First-principles data

Calculations on MoSiC2 (P3m1) (+2.4% biaxial strain in the (10-10) plane) with DFT (LDA) yield a DOS within ~0.2 eV of EF of 0.407 states/eV per atom, an E_strain of 16.89 meV atom⁻¹ and an avg. in-plane stress (+ = tension) of 10.62 GPa.

Calculations on rock-salt HfC (Fm-3m) (-1% biaxial strain in the (001) plane) with PBE+SOC yield a DOS within ~0.2 eV of EF of 0.132 states/eV per atom.

With DFT (LDA), we obtain for YMo4N5 (P4/mmm) a DOS within ~0.2 eV of EF of 0.719 states/eV per atom.

With DFT-PBE, we obtain for InSe (Fm-3m) (on the lattice of InTe) a DOS within ~0.2 eV of EF of 0.601 states/eV per atom.

With DFT-PBEsol, we obtain for Ag2CuSn (P-6m2) (at 4 GPa) a DOS within ~0.2 eV of EF of 0.313 states/eV per atom.

Calculations on Ga2AlNSb2 (I-4m2) (-1% biaxial strain in the (110) plane) with DFT-PBE yield a DOS within ~0.2 eV of EF of 0.317 states/eV per atom, an E_strain of 1.072 meV atom⁻¹ and an avg. in-plane stress (+ = tension) of -0.775 GPa.

With DFT-PBE, we obtain for γ-CuTi-type TiAg (+1.6% biaxial strain in the (110) plane, other dimensions held) a DOS within ~0.2 eV of EF of 0.505 states/eV per atom, a Fermi velocity averaged over the Fermi surface of 3.610 10⁵ m/s, an E_strain of 5.909 meV atom⁻¹ and an avg. in-plane stress (+ = tension) of 3.109 GPa.

Calculations on TaWMoAs3 (P3m1) with revPBE yield a DOS within ~0.2 eV of EF of 0.507 states/eV per atom.

With DFT-r2SCAN, we obtain for CsTiSSe (Pmm2) a DOS within ~0.2 eV of EF of 0.282 states/eV per atom, a Fermi velocity averaged over the Fermi surface of 1.161 10⁵ m/s, a spin polarization near the Fermi level of 98.86 % and a maximum atom-resolved spin moment of 0.782 Bohr magnetons.

Calculations on HfTa2MoC4 (R3m) (-1.5% uniaxial strain along [1-100]) with DFT-r2SCAN yield a DOS within ~0.2 eV of EF of 0.303 states/eV per atom, an E_strain of 4.039 meV atom⁻¹ and a uniaxial stress (tension positive) of -7.723 GPa.

Calculations on Hf3Ru3As2P (P-6) with DFT-PBEsol yield a DOS within ~0.2 eV of EF of 0.559 states/eV per atom.

With SCAN, we obtain for niobium nitride (Fm-3m) a DOS within ~0.2 eV of EF of 0.462 states/eV per atom and a Fermi velocity averaged over the Fermi surface of 8.764 10⁵ m/s.

Calculations on Heusler FeCo2In (+3% biaxial strain in the (001) plane) with DFT-r2SCAN (remark: doubtful) yield a DOS within ~0.2 eV of EF of 0.589 states/eV per atom and a spin polarization near the Fermi level of -42.95 %.

With SCAN, we obtain for PtCoNi6 (P4/mmm) a DOS within ~0.2 eV of EF of 0.943 states/eV per atom, a spin polarization near the Fermi level of -64.69 % and a maximum atom-resolved spin moment of 1.980 Bohr magnetons.

Calculations on Au4VO4 (I-42m) (+3% uniaxial strain along [001], other dimensions held) with DFT-PBE yield a DOS within ~0.2 eV of EF of 0.352 states/eV per atom.

Calculations on BiFeO3 (Pm-3m) with DFT-PBE yield a DOS within ~0.2 eV of EF of 0.536 states/eV per atom, a spin polarization near the Fermi level of -59.39 %, a maximum atom-resolved spin moment of 2.616 Bohr magnetons and an energy difference ΔE with respect to the Pnma phase of 111.6 meV atom⁻¹. As measured, BiFeO3 (R3c) has an ordered moment of 3.9 μB (for Fe, give or take 0.2, including the spin that spreads onto neighbouring oxygen, at 5 K, by inelastic neutron scattering, on a single crystal).

Calculations on VTiGe2Si2 (F222) (on the lattice of HfTiGe2Si2) with DFT (LDA) yield a DOS within ~0.2 eV of EF of 0.437 states/eV per atom.

With DFT-PBEsol, we obtain for W3CP2 (R32) (on the lattice of Ta3CP2) a DOS within ~0.2 eV of EF of 0.458 states/eV per atom, a G_Hill of 118.8 GPa, an E_VRH of 296.1 GPa, a second-order elastic constant C11 of 314.2 GPa, a second-order elastic constant C12 of 109.4 GPa and a second-order elastic constant C13 of 125.6 GPa.

With DFT-r2SCAN, we obtain for hafnium diselenide (Fm-3m) a DOS within ~0.2 eV of EF of 0.229 states/eV per atom and a Fermi velocity averaged over the Fermi surface of 4.693 10⁵ m/s.

Calculations on W2MoSi6 (C2/m) (+0.5% biaxial strain in the (001) plane) with DFT-PBEsol (remark: doubtful: the average over energy may be far from the value at the Fermi level itself, and can even change the other way) yield a DOS within ~0.2 eV of EF of 0.088 states/eV per atom.

With DFT-PBE, we obtain for diniobium carbide (P-3m1) (-0.5% biaxial strain in the (0001) plane) a DOS within ~0.2 eV of EF of 0.471 states/eV per atom, an E_strain of 0.993 meV atom⁻¹ and an avg. in-plane stress (+ = tension) of -2.390 GPa.

With DFT-r2SCAN, we obtain for RuNi3CuAl5 (P4mm) (+3.6% shear strain between [100] and [001]) a DOS within ~0.2 eV of EF of 0.304 states/eV per atom, an E_strain of 5.709 meV atom⁻¹ and a τ of 4.226 GPa.

With DFT-PBEsol, we obtain for RhCo4 (R-3m) a DOS within ~0.2 eV of EF of 1.277 states/eV per atom, a spin polarization near the Fermi level of -40.50 % and a maximum atom-resolved spin moment of 1.714 Bohr magnetons.

With rSCAN, we obtain for rock-salt titanium carbide (Fm-3m) a DOS within ~0.2 eV of EF of 0.131 states/eV per atom.